Calculated properties

According to optB88-vdW, a sheet of GeTe has an ionization potential (IP) of 4.48 eV.
According to RPBE, Zn5S2Se2Te (space group No. 160) has an atomic volume of 25.1 Å^3/atom.
According to MACE-MPA-0 (machine-learned potential), FeBNP (space group P-6m2) (remark: not the ground state; doubtful: it includes the strain energy of another functional's geometry) has a formation enthalpy of 0.13 eV/atom.
According to r²SCAN, rock-salt YN has an atomic volume of 14.7 Å^3/atom. Experimentally, it has a volume of 14.50 Å³/atom (diffraction).
According to GGA-PBE, Mg2Li (space group No. 194) (+1% [0001] uniaxial strain) has a mean ε_trans of -0.078 %.
According to LDA, Pb2Si3C3Sn2 (space group No. 160) (external pressure of 16 GPa) has an atomic volume of 15.4 Å^3/atom.
According to GGA-PBE, W2Ta3C5 (space group No. 139) (external pressure of 2 GPa) has a dilatation ΔV/V of -0.583 %.
According to SevenNet-l3i5 (machine-learned potential), RbC8 (space group No. 191) (-2% [0001] uniaxial strain) has an atomic volume of 13.8 Å^3/atom.
At the GGA-PBEsol level, Al2FeO4 spinel ((001) in-plane biaxial strain of +2.25%, no out-of-plane cell relaxation) (remark: doubtful: the average over energy may be far from the value at the Fermi level itself, and can even change the other way) shows a N(E) within ~0.4 eV of E_F of 0.398 states/eV per atom.
At the PET-OMat-S (machine-learned potential) level, VSrSb2 (space group No. 139) (remark: not the ground state) shows a formation enthalpy of -0.42 eV/atom.
According to GGA-PBEsol, a sheet of SnO (on the lattice of PbO) has an ionization potential (IP) of 5.32 eV.
At the MACE-MPA-0 (machine-learned potential) level, ordered InAs0.75P0.25 (space group No. 215) shows an atomic volume of 28.9 Å^3/atom.